Crystal & Space group & Case & experiment & Method & Remark & Result \\
\hline
Ag$_7$Ir & No. 225 & biaxial ε$_∥$ = +3%, (001) plane & - & BEEF-vdW & without LO-TO splitting & highest zone-center phonon frequency 166 cm-1 \\
SrLiAuGeS2Se2 & P1 & - & - & AM05 & - & hole mass (harmonic mean over directions) 0.453 m_e \\
NbSr$_2$O$_4$ & No. 139 & fixed Ba$_2$NbO$_4$ cell & - & r2SCAN & - & lowest optical phonon at the zone centre (negative if imaginary) 50.38 cm⁻¹ \\
AlNaSe$_2$ & No. 122 & - & AlNaSe2 (C2/c): volume 24.88 Å³/atom (diffraction) & PBEsol & - & volume 25.8 Å³/atom \\
GaAsSe$_4$ & No. 112 & - & - & HSE06+D3 & - & calculated band gap 2.13 eV \\
Hf2GaN & R3m & at 7.5 GPa & - & r2SCAN & - & lattice constant a 3.147 Å; lattice constant c 20.72 Å; density 12.35 g/cm³; mean distance to the nearest neighbour 2.366 Å; shortest distance from Hf to its first shell of neighbours 2.200 Å; longest distance from Hf to its first shell of neighbours 2.233 Å \\
SnPb$_3$Se$_3$Te & No. 160 & - & - & GFN1-xTB (tight binding) & - & bulk modulus 98 GPa \\
Sn$_2$Cd$_3$ZnSr$_2$Si$_2$ & No. 5 & - & - & PET-OMat-S (machine-learned potential) & without LO-TO splitting & highest zone-center phonon frequency 296 cm-1 \\
Cr2Ta2C3 & C2/m & - & - & r2SCAN & - & shortest distance from Cr to its first shell of neighbours 1.953 Å; longest distance from Cr to its first shell of neighbours 1.973 Å \\
InTlSr$_2$Br$_5$Cl & No. 1 & - & - & r2SCAN & - & mean distance from Cl to its 4 nearest neighbours 3.107 Å \\
SnAuSb & No. 156 & P = 1.5 GPa & - & PBEsol & without LO-TO splitting & highest zone-center phonon frequency 134 cm-1 \\
La$_2$ZnBaO$_5$ & No. 71 & - & - & PBEsol & without LO-TO splitting & highest zone-center phonon frequency 672 cm-1 \\
tetragonal silicon(IV) sulfide & - & biaxial ε$_∥$ = +1.6%, (001) plane & unstrained SiS2 (I-42d): volume 21.34 Å³/atom (diffraction) & MS-PBEl & - & volume 23.9 Å³/atom \\
ZrW2Si2 & P4/mbm & on the lattice of ZrTa2Si2 & - & r2SCAN+SOC & - & calculated band gap 0.00 eV \\
AlTa$_2$C MAX phase & No. 194 & biaxial ε$_∥$ = -1%, (11$\bar{2}$0) plane & - & r2SCAN & - & strain normal to the (11-20) plane 0.736 % \\
PbGaZn$_2$Li & No. 119 & - & - & PET-MAD-S 1.6 (machine-learned potential) & - & formation energy 0.04 eV/atom \\
AgK$_3$Cl$_4$ & No. 65 & fixed K$_3$NaCl$_4$ cell & - & r2SCAN & - & calculated smallest direct gap 3.627 eV \\
CsKWO2F4 & Cm & +1.5% biaxial strain in the (001) plane & - & r2SCAN+D3(BJ)-ATM & - & calculated smallest direct gap 3.404 eV \\
PbZnK$_2$O$_4$ & No. 10 & fixed K$_2$CdPbO$_4$ cell & - & mBJ & - & calculated smallest direct gap 2.373 eV \\
InS & R3m & -3.6% biaxial strain in the (0001) plane & unstrained InS (orthorhombic, Pnnm): band gap 2.07 eV (4.2 K) & HSEsol & - & calculated band gap 2.26 eV \\
InAgSTe & No. 9 & - & - & mTASK & - & calculated band gap 1.31 eV \\
Ta$_2$P$_3$ & No. 187 & - & - & LDA & - & calculated band gap 0.00 eV \\
Zr$_3$Ge$_2$Sn & No. 156 & - & - & HSE06 & doubtful: it includes the strain energy of another functional's geometry & formation energy 0.09 eV/atom \\
Ga2SeS & Cm & - & - & r2SCAN0 & - & calculated smallest direct gap 3.551 eV \\
Pb$_2$ZnCdAs$_4$ & No. 82 & - & - & AM05 & doubtful: it includes the strain energy of another functional's geometry & formation energy 0.03 eV/atom \\
Ba2MgZnAl & Cm & - & - & LDA & - & volume 28.7 Å³/atom \\
Zn$_3$Hg$_2$Cd$_3$S$_8$ & No. 156 & biaxial ε$_∥$ = -3%, (0001) plane & - & PET-MAD-S 1.6+D3(BJ) (machine-learned potential) & without LO-TO splitting & highest zone-center phonon frequency 357 cm-1 \\
elemental silicon (Si) & No. 206 & +2.4% [111] uniaxial strain & unstrained Si (Ia-3): volume 18.26 Å³/atom (diffraction) & r2SCAN & - & volume 18.6 Å³/atom \\
B$_5$N$_2$P$_2$As & No. 160 & - & - & PET-OMat-S (machine-learned potential) & - & bulk modulus 181 GPa \\
Ca$_2$Ba$_2$P$_2$O & No. 139 & - & - & MACE-MPA-0 (machine-learned potential) & - & shear modulus (Hill average) 30.56 GPa; Young's modulus (Hill average) 74.76 GPa; elastic constant C11 95.98 GPa; elastic constant C12 34.47 GPa; elastic constant C13 18.48 GPa; elastic constant C33 76.33 GPa \\
HgBa$_2$S$_2$Br$_2$ & No. 12 & - & - & mBEEF & - & volume 39.7 Å³/atom \\
MoPt & P4/mmm & - & - & HISS & - & lowest optical phonon at the zone centre (negative if imaginary) 133.1 cm⁻¹ \\